With HSE06@PBE, we obtain for the (10-10) surface plane of wurtzite zinc oxide (space group P6_3mc) (8.4 Å thick film) a calculated lowest direct bandgap of 2.668 eV. Experimentally, bulk ZnO (P63mc) has a band gap of 3.37 eV (powder, 10 K, photoluminescence).

With PBEsol, we obtain for a (010) film of BaSnS2 (about 12 Å thick, with Ca for the outermost Ba) a mean nearest-neighbour (NN) spacing of 2.646 Å, a thickness d from the bottommost to the topmost atom of 8.848 Å and a distance from a substituted site to the nearest host atom in the film of 2.671 Å.

With PBEsol, we obtain for C replacing N (next to 2 In, 2 Sc and 2 Y) in InSc2YN4 (space group Pmmm) (1 out of 16) (remark: doubtful: the moment doesn't fit the electron count, so bands are partly filled on this k-mesh) a total magnetization of the cell of 0.606 μ_B and a largest local spin magnetic moment μ_spin of 0.173 μ_B.

With PET-OMAD-S (machine-learned potential), we obtain for the (11-20) surface of SnPb3C2Ge2 (space group P3m1) (4.1 Å film) a surface energy per unit area of 0.54 J/m^2.

With MACE-MPA-0 (machine-learned potential), we obtain for Zr replacing Ti in MgB2TiO6 (space group R-3) (1 out of 4) an energy of substitution of -0.88 eV.

Calculations on the (010) surface plane of MnP-type palladium monogermanide (5.3 Å thick film) with r2SCAN yield a surface energy per unit area of 1.16 J/m^2.

Calculations on the (100) surface plane of PdCoGe (space group P4/nmm) (8.9 Å thick film) with PBEsol yield a mean nearest-neighbour (NN) spacing of 2.390 Å, a geometric slab thickness excluding atomic radii of 7.379 Å and a shortest interatomic distance of 2.319 Å.

With PBEsol, we obtain for a neutral Ag vacancy in Al3Cu2Ag (space group P2/m) (36-atom host supercell) a mean outward NN displacement Δr around the defect of -0.047 Å and a maximum change in position of a host atom of 0.110 Å.

Calculations on Pb3S2Se (space group C2/m) with PW91 (remark: doubtful) yield a hole eff. mass (directional harmonic avg.) of 0.138 m₀.

With HSE06@PBE, we obtain for the (11-20) surface plane of Al2CS (space group P3m1) (3.4 Å thick film) an IP of 5.84 eV.

With HSE06@PBE, we obtain for the (11-20) surface plane of ZnMgO2 (space group P3m1) (9.9 Å thick film) a calculated energy band gap of 3.75 eV. When Mg0.5Zn0.5O (alloy) is measured, the band gap is 4.5 eV (film).

With r2SCAN, we obtain for the (100) surface plane of Al2NP (space group P-4m2) (16.0 Å thick film) a surface energy per unit area of 0.95 J/m^2.

With PBEsol, we obtain for Ge substituting for Al in Nb2AlC MAX phase (space group P63/mmc) (1 in 8) a near-Fermi-level density of states (DOS, window half-width ≈ 0.4 eV) of 0.371 states/eV per atom.

With r2SCAN, we obtain for the (010) surface of WZrSi2 (space group Pmc21) (14.9 Å film) a mean nearest-neighbour (NN) spacing of 2.487 Å, a geometric slab thickness excluding atomic radii of 14.00 Å and a shortest interatomic distance of 2.342 Å.

Calculations on a neutral P vacancy in zinc-blende indium phosphide (space group F-43m) (In-rich environment, 32 atoms per supercell) with PBEsol yield an energy of formation of 2.26 eV.

With r²SCAN+D3(BJ), we obtain for a neutral Se vacancy (next to 1 Se and 1 Te) in TeSe (space group P2) (24-atom host supercell) a mean outward NN displacement Δr around the defect of -0.081 Å and a maximum change in position of a host atom of 0.273 Å.